Computed values

r²SCAN run on In2Al3Ga3As8 (C2) finished: hole effective mass m_h* harmonically averaged over directions = 0.170 m0, mixing enthalpy with respect to Amm2 InGa3As4 and Amm2 InAl3As4 = 2.358 meV/atom
PBE+D3(BJ) run on YTaBr8 (P2) (remark: doubtful) finished: hole effective mass m_h* harmonically averaged over directions = 1.536 m0
GGA-PBEsol run on boron nitride (BN) (P-6m2, #187), free-standing 2D crystal, 1-layer slab finished: hole effective mass m_h* harmonically averaged over directions = 0.633 m0
PBE+D3(BJ) run on LiBiCl4 (C2/m, #12) (remark: doubtful) finished: hole effective mass m_h* harmonically averaged over directions = 1.808 m0
r²SCAN run on wurtzite-derived Zn3WN4 finished: hole effective mass m_h* harmonically averaged over directions = 1.346 m0
GGA-PBEsol run on SrBaPbF6 (P3m1) (remark: doubtful) finished: hole effective mass m_h* harmonically averaged over directions = 5.156 m0
r²SCAN run on ilmenite-type LiTaO3 (R-3) finished: hole effective mass m_h* harmonically averaged over directions = 1.718 m0
rev-vdW-DF2 run on ordered InCl0.5Br0.5 (Amm2, #38), free-standing 2D crystal, 3L finished: hole effective mass m_h* harmonically averaged over directions = 0.260 m0
GGA-PBE run on Ba2SO5 (C2/m, #12) (remark: doubtful) finished: hole effective mass m_h* harmonically averaged over directions = 3.279 m0
GGA-PBEsol run on Rb2AgInBr3Cl3 (Fmm2, #42) (remark: doubtful) finished: hole effective mass m_h* harmonically averaged over directions = 0.472 m0
GGA-PBEsol run on ScInGa2O6 (R3, #146) (remark: doubtful) finished: hole effective mass m_h* harmonically averaged over directions = 1.957 m0
rVV10 run on tungsten disulfide (WS2) (P63/mmc, #194) finished: hole effective mass m_h* harmonically averaged over directions = 0.669 m0 [expt.: WS2 (single-layer 2H, P63/mmc): hole mass 0.45 m_e (monolayer, doped, 85 K, ARPES)]